Simulation summary

Calculations on GeIr (space group P63mc, hexagonal) with DFT (r2SCAN) yield a cell volume per atom of 21 Å³ per atom. Measurements on GeIr (Pnma) find a volume of 15.37 Å³/atom (diffraction).

With DFT (PBEsol), we obtain for GaY (space group Cmcm, orthorhombic) ([100] axis strained uniaxially by -2%) a cell volume per atom of 23 Å³ per atom. In the lab, unstrained GaY (Cmcm) shows a volume of 23.79 Å³/atom (diffraction).